First-principles data

tetragonal PbS₂ (P4₂/mnm, #136)
functional: DFT-r2SCAN
calculated band gap: 0.00 eV

rhombohedral ordered Sc₀.₅Ga₀.₅N (R3m, #160)
functional: B3PW91
calculated band gap: 3.69 eV

rhombohedral Cd₂HgS₄Zn (R3m, #160)
functional: LAK
calculated band gap: 1.28 eV

rhombohedral CdPb₄Te₅ (R3̄m, #166)
functional: optB88-vdW
calculated band gap: 0.45 eV

rhombohedral As₂CsCu₃K₂ (R3̄m, #166)
functional: B3LYP
calculated band gap: 2.53 eV

SrLaAsS (R3m)
functional: HLE17
calculated band gap: 1.19 eV

cubic AgTi₃ (Pm3̄n, #223), biaxially strained by -3% in the (001) plane
functional: DFT-HSE06
calculated band gap: 0.00 eV

orthorhombic PtSi, [001] axis strained uniaxially by +1%
functional: mBEEF
calculated band gap: 0.00 eV
expt.: unstrained PtSi (B31, Pnma): band gap 0 eV (a metal, no gap)

monoclinic AgNaSe₄Y₂ (P2/m, #10), under an applied pressure of 2 GPa
functional: DFT-PBEsol
calculated band gap: 1.32 eV

Ni4Ag (R-3m)
functional: HISS
calculated band gap: 0.00 eV

tetragonal ordered GeS₀.₇₅Se₀.₂₅ (P4/mmm, #123)
functional: SCAN
calculated band gap: 0.00 eV

Mo5W3 (P4/mmm), on the lattice of Ta5W3
functional: DFT-PBEsol
calculated band gap: 0.00 eV

hexagonal NbSe₂ (P6₃/mmc, #194)
functional: DFT-HSE06
calculated band gap: 0.00 eV
expt.: band gap 0 eV (a metal, no gap)

chlorargyrite (AgCl), [111] axis strained uniaxially by +1.6%
functional: RS-DDH
calculated band gap: 2.86 eV
expt.: unstrained AgCl (Fm-3m): band gap 3.0 eV

orthorhombic PdZn₃ (Cmcm, #63)
functional: DFT (LDA)
calculated band gap: 0.00 eV

Ta3VC2Si2 (Pm)
functional: optB88-vdW
calculated band gap: 0.00 eV